CuInSe2 (Pm, no. 6), under 0.5 GPa pressure by rVV10 → volume 23.9 A^3/atom [experimental value: CuInSe2 (I-42d) at ambient pressure: volume 24.26 Å³/atom (diffraction)]
In6Te3SeS2 (P1, no. 1) by rVV10 → volume 30.3 A^3/atom
NaIrTe2 (R3m, no. 160) by HSE06 → theoretical direct gap Eg,dir 1.462 eV
Cs2SrF4 (I4/mmm, no. 139), under biaxial strain of +1% in the (001) plane by BLYP → strain energy 0.851 meV atom⁻¹, mean in-plane normal stress in the tension-positive convention 0.533 GPa